{"formula": "Ag3Te2 (silver telluride)", "sg": "P-421m", "case": "(001) face, 15.4 Å thick", "xc": "PBEsol", "work function [eV]": 4.98}
{"formula": "AgAlO2 (silver aluminum oxide)", "sg": "P63/mmc", "case": "substitutional Fe impurity at the Al site (Fe_Al), 1 out of 8", "observed": "AgAlO2 (Pna21): optical gap = 2.95 eV (at an unstated temperature, on a powder)", "xc": "r²SCAN", "calculated widest gap near the Fermi level [eV]": 1.237, "calculated gap between filled and empty levels [eV]": 1.237}
{"formula": "V2AlN (vanadium aluminum nitride)", "sg": "P63/mmc", "xc": "r²SCAN", "density of states within about 0.2 eV of the Fermi level [states/eV per atom]": 0.639}
{"formula": "Ta4CuGa intermetallic", "sg": "P4/mcc", "xc": "PBEsol", "density of states within about 0.4 eV of the Fermi level [states/eV per atom]": 0.729}
{"formula": "Hf2CSb", "sg": "R-3m", "xc": "r²SCAN", "density of states within about 0.2 eV of the Fermi level [states/eV per atom]": 0.462, "mean Fermi velocity [10⁵ m/s]": 5.556}
{"formula": "MnAu2Sn6 intermetallic", "sg": "Immm", "case": "(110) face, 11.1 Å thick", "xc": "PBEsol", "work function [eV]": 4.33}
{"formula": "CsMnTe2 (cesium manganese telluride)", "sg": "P-1", "xc": "N12", "calculated gap between filled and empty levels [eV]": 0.099}
{"formula": "BaSrPdAl intermetallic", "sg": "R3m", "case": "substitutional Ni impurity at the Al site (Ni_Al), 1 out of 7", "xc": "HSE06", "density of states within about 0.4 eV of the Fermi level [states/eV per atom]": 0.719}
{"formula": "Ca2BiI (calcium bismuth iodide)", "sg": "R-3m", "case": "neutral I vacancy (V_I), supercell of 28 atoms", "xc": "HSE06", "calculated widest gap near the Fermi level [eV]": 0.528, "calculated gap between filled and empty levels [eV]": 0.528, "net spin moment of the cell [μB]": 1, "largest spin moment on one atom [μB]": 0.012}
{"formula": "In7Sn5 intermetallic", "sg": "Pmm2", "case": "substitutional Zn impurity at the Sn site (Zn_Sn) (next to 6 In and 6 Sn), 1 out of 15", "xc": "HSE06", "substitution energy [eV]": 0.13}
{"formula": "ordered Mg0.2Cd0.8O(110) slab", "sg": "I4/mmm", "case": "4.6 Å thick", "xc": "HISS", "calculated smallest direct gap [eV]": 2.870}
{"formula": "PtTeSe4", "case": "isolated sheet", "xc": "r²SCAN", "lattice constant a [Å]": 3.807, "lattice constant b [Å]": 6.590, "height between the outermost atoms [Å]": 3.151}
{"formula": "Ba4LaO5 (barium lanthanum oxide)", "sg": "I4", "case": "(100) face, 8.5 Å thick", "xc": "HSE06", "calculated band gap [eV]": 0.00}
{"formula": "MnSb2", "sg": "Pa-3", "case": "(111) surface, 11.2 Å film", "xc": "PBEsol+DMFT", "calculated band gap [eV]": 0.00}
{"formula": "CoCu intermetallic", "sg": "R-3m", "xc": "EAM (force field)", "elastic constant C44 [GPa]": 47.68, "Poisson's ratio (Hill average)": 0.330}
{"formula": "Ti3WCo2 intermetallic", "sg": "P4/mmm", "xc": "optB88-vdW", "density of states within about 0.4 eV of the Fermi level [states/eV per atom]": 0.975}